Calculated properties

* LiYS2 [#122]: r²SCAN V/N 25.6 Å³ per atom
* CaCuP [#194]: r²SCAN crystallographic density Dx 4.066 g/cm3, mean nearest-neighbor separation 2.558 angstrom, length of lattice vector a 4.011 angstrom, unit-cell parameter c 7.892 angstrom, average distance from the P site to its 3 nearest neighbors 2.316 angstrom [lab value: a = 4.055 Å (X-ray diffraction)]
* CaYNi2 [P4/mmm]: PET-OMat-S (machine-learned potential) lowest zone-center optical phonon frequency (negative if imaginary) 91.98 1/cm
* NaScSe2 [I-42d]: DD-r2SCANH calculated minimum direct band gap 4.505 eV
* Ba2Cd2Cu4ZnHg [#21]: PET-MAD-S 1.6 (machine-learned potential) vt (polycrystal) 1.456 km s⁻¹, ΘD (elastic) 173.6 K
* LiCo2Si [#225]: r²SCAN crystallographic density Dx 6.418 g/cm3, mean nearest-neighbor separation 2.342 angstrom, length of lattice vector a 5.409 angstrom, average distance from the Li site to its 8 nearest neighbors 2.342 angstrom
* Hf2TiAl [#123]: PBEsol+DMFT largest persistent d-electron local moment in the paramagnet 0.226 μ_B, instantaneous d-shell moment (maximum over sites) 1.639 μ_B, quasiparticle mass enhancement 1.110
* ordered Ge0.75Sn0.25 [#12]: r²SCAN (remark: metallic, and in good metals electrons carry most of the heat; the lattice part leaves out scattering by electrons, so may be too high) lowest zone-center optical phonon frequency (negative if imaginary) 50.76 1/cm, orientation-averaged phonon thermal conductivity at 300 K 26.92 W m⁻¹ K⁻¹, mean κ_lat of the monoisotopic crystal at T = 300 K 29.18 W m⁻¹ K⁻¹
* Ca2Rh3Li [R-3m]: rVV10 V/N 18.3 Å³ per atom
* SrCaAgP [#216]: mTASK electron band mass 0.20 m0
* Zr6Si2P [#189]: PBEsol ΔHf -0.94 eV per atom
* ordered GaP0.75Sb0.25 [#160]: HSE06 calculated energy band gap 0.53 eV
* Na3MnH6 [#148]: TASK calculated energy band gap 0.00 eV
* Rb2SrSnS4 [#121], lattice parameters set to K2SrSnS4 values: PBEsol lowest zone-center optical phonon frequency (negative if imaginary) 72.55 1/cm, ε∞ (isotropic average) 4.921, zero-frequency electronic refractive index (directional average) 2.218, refractive index difference ne − no 0.080
* Sn3Si6C [#44]: PBEsol vt (polycrystal) 3.152 km s⁻¹, ΘD (elastic) 375.9 K
* Li2CdSnTe3Se [#8]: MACE-MPA-0 (machine-learned potential) V/N 31.9 Å³ per atom
* Ba2RhVO6 [Fm-3m]: LDA V/N 11.9 Å³ per atom
* MgCu2HfTe4 [#121], under biaxial strain of -2% in the (001) plane: LC-ωPBE calculated energy band gap 6.14 eV
* LaNbSe4 [P2/c]: PBEsol ΔHf -1.19 eV per atom
* TlAuI2 [#12], [001] axis strained by +1%, remaining dimensions unchanged: r²SCAN (remark: without LO-TO splitting) highest phonon wavenumber at q = 0 (without LO–TO splitting) 198 1/cm
* Cu2ZnSiS2Se2 [#42], external pressure of 6 GPa: DD-PBE0 calculated energy band gap 2.08 eV
* In4As2PSb [#82]: HSE06 ΔHf -0.30 eV per atom
* CaPt2GaGe [#107]: PBEsol V/N 18.1 Å³ per atom
* Al3BAs4 [#160]: HSE06 calculated energy band gap 1.07 eV